PET-OMAD-S (machine-learned potential) run on InAl5P5As (R3, no. 146) finished: Hill shear modulus = 37.79 GPa, Young's modulus E in the Hill approximation = 97.46 GPa, c11 = 131.3 GPa, c12 = 56.85 GPa, c13 = 42.04 GPa, c33 = 150.4 GPa
MACE-MPA-0 (machine-learned potential) run on AlZnScO4 (R3m, no. 160) finished: Hill shear modulus = 67.23 GPa, Young's modulus E in the Hill approximation = 178.4 GPa, c11 = 270.1 GPa, c12 = 125.0 GPa, c13 = 118.9 GPa, c33 = 276.3 GPa
EAM (force field) run on FeCo2Pt (C2/m) finished: Hill shear modulus = 49.22 GPa, Young's modulus E in the Hill approximation = 135.5 GPa
DFT-PBE run on cubic GaSb (remark: doubtful) finished: Hill shear modulus = 13.76 GPa, Young's modulus E in the Hill approximation = 37.39 GPa, c11 = 65.85 GPa, c12 = 33.18 GPa, c44 = 12.27 GPa, νH = 0.359 [experiment: shear modulus = 35.4 GPa (zincblende, isotropic polycrystal average), Young's modulus = 88 GPa (zincblende, isotropic polycrystal average), C11 = 88.5 GPa (single crystal, 298 K, adiabatic), C12 = 40.33 GPa (cubic, single crystal, 298 K), C44 = 43.2 GPa (zinc blende, 300 K), Poisson's ratio = 0.248 (isotropic average of measured elastic constants)]
PET-MAD-S 1.6+D3(BJ) (machine-learned potential) run on Al6AsP2Sb3 (Cm, no. 8) finished: Hill shear modulus = 33.15 GPa, Young's modulus E in the Hill approximation = 84.59 GPa, maximum phonon frequency at Γ (simulation cell) = 409.5 cm-1, mixing energy relative to Al2AsSb and Al2PSb in the R3m structure = -0.671 meV/atom
PET-MAD-S 1.6 (machine-learned potential) run on Hf4C3N (Pm-3m) finished: Hill shear modulus = 177.1 GPa, Young's modulus E in the Hill approximation = 419.7 GPa, mixing energy relative to HfN and HfC in the Fm-3m structure = -60.27 meV/atom, νH = 0.185, polycrystalline longitudinal sound velocity = 5.952 km s⁻¹, transverse sound velocity vt of the polycrystalline aggregate = 3.700 km s⁻¹
rigid-ion Morse (force field) run on ZrSnSi2O8 (Cm) finished: Hill shear modulus = 14.70 GPa, Young's modulus E in the Hill approximation = 41.69 GPa, maximum phonon frequency at Γ (simulation cell) = 1061 cm-1, νH = 0.418, polycrystalline longitudinal sound velocity = 6.816 km s⁻¹, transverse sound velocity vt of the polycrystalline aggregate = 2.555 km s⁻¹
SevenNet-l3i5+D3(BJ) (machine-learned potential) run on tetragonal SiS2 finished: Hill shear modulus = 19.42 GPa, Young's modulus E in the Hill approximation = 47.20 GPa, c11 = 49.20 GPa, c12 = 1.38 GPa, c13 = 29.86 GPa, c33 = 57.54 GPa
PET-MAD-S 1.6 (machine-learned potential) run on Li4Mg8Ga3Ag (Pm-3m) finished: Hill shear modulus = 33.12 GPa, Young's modulus E in the Hill approximation = 78.80 GPa, maximum phonon frequency at Γ (simulation cell) = 362.1 cm-1, mixing energy relative to LiMg2Ag and LiMg2Ga in the Fm-3m structure = -12.26 meV/atom, νH = 0.190, polycrystalline longitudinal sound velocity = 5.271 km s⁻¹
PET-OMat-S (machine-learned potential) run on Na4MoWO8 (F-43m) finished: Hill shear modulus = 28.59 GPa, Young's modulus E in the Hill approximation = 72.41 GPa, maximum phonon frequency at Γ (simulation cell) = 880.7 cm-1, mixing energy relative to Na2MoO4 and Na2WO4 in the Fd-3m structure = 0.050 meV/atom
DFT-PBEsol run on CuAu-ordered In0.5Ga0.5Sb (remark: doubtful) finished: Hill shear modulus = 19.11 GPa, Young's modulus E in the Hill approximation = 50.47 GPa, c11 = 65.80 GPa, c12 = 38.70 GPa, c13 = 35.35 GPa, c33 = 70.58 GPa
PET-OMat-S (machine-learned potential) run on B6N3As2P (P31m) finished: Hill shear modulus = 116.0 GPa, Young's modulus E in the Hill approximation = 288.5 GPa, maximum phonon frequency at Γ (simulation cell) = 926.0 cm-1, mixing energy relative to B2NP and B2NAs in the P3m1 structure = 0.118 meV/atom, νH = 0.243, empirically predicted hardness HV = 17.52 GPa
MACE-MPA-0+D3(BJ) (machine-learned potential) run on Ga2Al2SiO8 (C2/m) finished: Hill shear modulus = 97.71 GPa, Young's modulus E in the Hill approximation = 246.9 GPa, νH = 0.263, polycrystalline longitudinal sound velocity = 8.254 km s⁻¹, transverse sound velocity vt of the polycrystalline aggregate = 4.678 km s⁻¹, Debye temperature ΘD from the average sound velocity = 718.9 K
MACE-MPA-0 (machine-learned potential) run on Hg3Zn2Te5 (Imm2) finished: Hill shear modulus = 16.00 GPa, Young's modulus E in the Hill approximation = 41.98 GPa, maximum phonon frequency at Γ (simulation cell) = 162.3 cm-1, νH = 0.312, polycrystalline longitudinal sound velocity = 2.956 km s⁻¹, transverse sound velocity vt of the polycrystalline aggregate = 1.545 km s⁻¹
EAM (force field) run on Cu6Ni (C2/m, no. 12) finished: Hill shear modulus = 53.36 GPa, Young's modulus E in the Hill approximation = 142.7 GPa, νH = 0.337, polycrystalline longitudinal sound velocity = 4.942 km s⁻¹, transverse sound velocity vt of the polycrystalline aggregate = 2.451 km s⁻¹, Debye temperature ΘD from the average sound velocity = 360.2 K
MACE-MPA-0 (machine-learned potential) run on ZrCdO3 (R32, no. 155) finished: Hill shear modulus = 34.95 GPa, Young's modulus E in the Hill approximation = 96.16 GPa, c11 = 203.6 GPa, c12 = 127.2 GPa, c13 = 86.37 GPa, c33 = 171.0 GPa